[SevenNet-l3i5 (machine-learned potential)] ScNbO4 (space group P-4m2): volume per atom = 10.9 Å³/atom
[r2SCAN+rVV10] AlBSb2 (space group Amm2): volume per atom = 22.6 Å³/atom
[DFT-PBEsol] IrAg3 (space group Cmmm), at 4 GPa: volume per atom = 15.6 Å³/atom
[PBE+U] K2Ti4Cr2O13 (space group C2/m): volume per atom = 12.8 Å³/atom
[PBE+D3(BJ)] MgZnO2 (space group P-4m2), -1.6% biaxial strain in the (110) plane: volume per atom = 11.9 Å³/atom
[DFT-r2SCAN] hexagonal ZnS: volume per atom = 19.6 Å³/atom; vs expt.: volume 19.81 Å³/atom (diffraction)
[r2SCAN+D3(BJ)] ScIn2GaO6 (space group R3), -1.2% biaxial strain in the (0001) plane: volume per atom = 11.4 Å³/atom
[optB88-vdW] CuPt-ordered InGaAs2 (space group R3m): volume per atom = 27.2 Å³/atom
[optB86b-vdW] CsCl-type AuZn: volume per atom = 15.8 Å³/atom; vs expt.: volume 15.48 Å³/atom (diffraction)
[DFT (LDA)] BiGeSbTe4 (space group I-4m2): volume per atom = 31.5 Å³/atom
[DFT-PBEsol] Co3Pd (space group Imm2), spins ferromagnetic: volume per atom = 11.6 Å³/atom
[DFT-r2SCAN] InGa3Al2N6 (space group Pm), -1% uniaxial strain along [010]: volume per atom = 11.7 Å³/atom
[rigid-ion Morse (force field)] Ca2CuFeO4 (space group P4/mmm), +3.6% biaxial strain in the (001) plane (remark: doubtful: it relaxed to a cell whose proportions differ from the given one's by over 8%): volume per atom = 12.0 Å³/atom
[DFT-PBE] Hf2ZrSnO8 (space group Cmmm), at 3 GPa: volume per atom = 12.6 Å³/atom
[PET-OMat-S (machine-learned potential)] SmLaSb2Te2 (space group P4mm), -1.5% biaxial strain in the (100) plane: volume per atom = 29.9 Å³/atom
[DFT-PBE] ErNiGe (space group Pnma): volume per atom = 17.4 Å³/atom
[revPBE] Hf6AlSiC4 (space group P-6m2): volume per atom = 15.3 Å³/atom
[DFT (LDA)] rock-salt ZrN: volume per atom = 11.6 Å³/atom; vs expt.: volume 11.99 Å³/atom (diffraction)
[PET-OMat-S (machine-learned potential)] β-Li3Sb: volume per atom = 17.6 Å³/atom; vs expt.: volume 17.64 Å³/atom (diffraction)
[PET-OMAD-S+D3(BJ) (machine-learned potential)] Sn2S3Se (space group P21/m): volume per atom = 21.7 Å³/atom
[DFT-PBE] Li2PbIn (space group Pmmm), P4/mmm order with 33% unlike pairs: volume per atom = 21.3 Å³/atom
[DFT-PBEsol] GaBP2 (space group R3m): volume per atom = 15.6 Å³/atom
[DFT-r2SCAN] Ag2LiScCl6 (space group Fm-3m), at 3 GPa: volume per atom = 21.4 Å³/atom
[DFT-PBEsol] Ta2W3 (space group Fmmm), +1% uniaxial strain along [100]: volume per atom = 16.4 Å³/atom